Benchmark for hexagonal GeSb4Te7 (P-3m1)

### Density
| source | value | notes |
|---|---|---|
| optB86b-vdW | 6.38 g/cm³ | calculated |
| vdW-DF-cx | 6.53 g/cm³ | calculated |
| DFT (r2SCAN) | 6.12 g/cm³ | calculated |
| r²SCAN+D4 | 6.3 g/cm³ | calculated |
| vdW-DF3-opt2 | 6.39 g/cm³ | calculated |
| rVV10 | 6.071 g/cm³ | calculated |
| rev-vdW-DF2 | 6.358 g/cm³ | calculated |
| r²SCAN+rVV10 | 6.35 g/cm³ | calculated |
| lab | 6.503 g/cm³ | trigonal, calculated from lattice parameters |

### Debye temperature
| source | value | notes |
|---|---|---|
| r²SCAN+rVV10 | 197 K | calculated |
| lab | 187.5 K | trigonal layered 147 phase, single crystal, calorimetric, heat capacity |

### Formation energy
| source | value | notes |
|---|---|---|
| vdW-DF3-opt2 | -0.114 eV/atom | calculated |
| optB86b-vdW | -0.116 eV/atom | calculated |
| rev-vdW-DF2 | -0.124 eV/atom | calculated |
| r²SCAN+D4 | -0.113 eV/atom | calculated |
| r²SCAN+rVV10 | -0.118 eV/atom | calculated |
| DFT (r2SCAN) | -0.112 eV/atom | calculated |
| optB88-vdW | -0.14 eV/atom | calculated |
| vdW-DF-cx | -0.115 eV/atom | calculated |
| DFT (LDA) | -0.114 eV/atom | calculated |
| rVV10 | -0.121 eV/atom | calculated |
| vdW-DF | -0.137 eV/atom | calculated |
| lab | -135.32 kJ/mol, or -0.11687 eV/atom | formation enthalpy, layered tetradymite-like, 298 K, silver-saturated, extrapolated from 455-505 K, EMF of galvanic cells |